Calculated properties

When the scandium gallium nitride Sc$_{2}$GaN$_{3}$ [I4/mmm, no. 139] (+1% equibiaxial strain in (001)) is calculated with GLLB-SC, the calculated direct gap E$_{g}$,dir is 2.030 eV. We ran HISS+SOC on Ag$_{2}$HgSiS$_{4}$ [I-42m, no. 121] and found that its calculated direct gap E$_{g}$,dir is 2.329 eV and its hole conductivity effective mass (directional harmonic mean) is 1.043 m_e. When ordered CdSe$_{0.75}$Te$_{0.25}$ [Cm, no. 8] is calculated with evGW0@PBEsol, the calculated direct gap E$_{g}$,dir is 1.126 eV. When AlB$_{2}$N$_{3}$ [Cmc2$_{1}$, no. 36] (pressurized to 12 GPa) is calculated with GW (G₀W₀@r2SCAN), the calculated direct gap E$_{g}$,dir is 6.639 eV. When epsilon-indium monoselenide [P-6m2, no. 187] is calculated with HSE06+D3(BJ), the calculated direct gap E$_{g}$,dir is 1.171 eV. Experimentally, it has a band gap of 1.31 eV (4 K, near-band-edge photoluminescence peak). When Sr$_{3}$PBr$_{3}$ [Pm-3m, no. 221] is calculated with DD-r2SCANH, the calculated direct gap E$_{g}$,dir is 2.963 eV. We ran hybrid DFT (HSE06) on the zinc indium gallium oxide Zn$_{4}$InGaO$_{7}$ [P6$_{3}$/mmc, no. 194] (under biaxial strain of +2.4% in the (0001) plane, other dimensions fixed) and found that its calculated direct gap E$_{g}$,dir is 2.639 eV. When ordered Sn$_{0.125}$Si$_{0.875}$ [P-4m2, no. 115] is calculated with LAK, the calculated direct gap E$_{g}$,dir is 0.854 eV. We ran GW (G₀W₀@r2SCAN) on the yttrium aluminum nitride YAlN$_{2}$ [P3m1, no. 156] and found that its calculated direct gap E$_{g}$,dir is 3.569 eV. When Be$_{4}$Se$_{3}$O [P-43m, no. 215] (ε_[110] = -1%, uniaxial) is calculated with TASK, the calculated direct gap E$_{g}$,dir is 2.911 eV. We ran DD-RSH-CAM on AlBN2 [Pmn21] (+2% biaxial strain in the (100) plane) and found that its calculated direct gap E$_{g}$,dir is 6.841 eV. We ran optB86b-vdW on the strontium magnesium hydride SrMg$_{2}$H$_{6}$ [P4/mmm, no. 123] (pressurized to 16 GPa) and found that its calculated direct gap E$_{g}$,dir is 2.633 eV. We ran DFT-PBEsol on ordered Si$_{0.5}$Ge$_{0.5}$O$_{2}$ [P1, no. 1] (pressurized to 2 GPa) and found that its calculated direct gap E$_{g}$,dir is 4.354 eV. When GeTe2 [Fdd2] (-1.5% biaxial strain in the (001) plane) is calculated with DFT (r2SCAN), the calculated direct gap E$_{g}$,dir is 0.889 eV. We ran B1WC on Cs$_{3}$SeO$_{4}$H [P-43m, no. 215] and found that its calculated direct gap E$_{g}$,dir is 3.752 eV. We ran EV93 on the lanthanum lithium oxide LaLiO$_{2}$ [P6$_{3}$/mmc, no. 194] and found that its calculated direct gap E$_{g}$,dir is 3.979 eV. We ran hybrid DFT (HSE06) on ordered In$_{0.4}$Al$_{0.6}$N [R3m, no. 160] (-1% equibiaxial strain in (0001)) and found that its calculated direct gap E$_{g}$,dir is 2.063 eV. When LiIrSe2 [P-3m1] (on the lattice of LiIrS2) is calculated with hybrid DFT (HSE06), the calculated direct gap E$_{g}$,dir is 1.852 eV. When PtSeSO$_{8}$ [Cm, no. 8] (+0.8% equibiaxial strain in (010)) is calculated with r2SCAN+D3(BJ), the calculated direct gap E$_{g}$,dir is 2.352 eV. We ran rMGGAC on MgGeN2 [P3m1] (-3% uniaxial strain along [0001]) (remark: doubtful: the run may have ended in a false, metastable or unconverged electronic or spin state) and found that its calculated direct gap E$_{g}$,dir is 0.904 eV. Experimentally, MgGeN2 (Pna21) has a band gap of 4.28 eV (film, optical transmittance). We ran hybrid DFT (HSE06) on the cesium calcium phosphide CsCaP [P-62m, no. 189] and found that its calculated direct gap E$_{g}$,dir is 0.321 eV. When Pb$_{4}$GeTe$_{5}$ [Immm, no. 71] is calculated with DFT-PBEsol, the calculated direct gap E$_{g}$,dir is 0.466 eV. When Ga$_{2}$S$_{2}$Te [I4$_{1}$md, no. 109] (+0.75% equibiaxial strain in (110)) is calculated with DFT (r2SCAN), the calculated direct gap E$_{g}$,dir is 2.521 eV. When RaSrSTe [R3m, no. 160] (cell parameters taken from BaSrSTe) is calculated with hybrid DFT (HSE06), the calculated direct gap E$_{g}$,dir is 2.897 eV.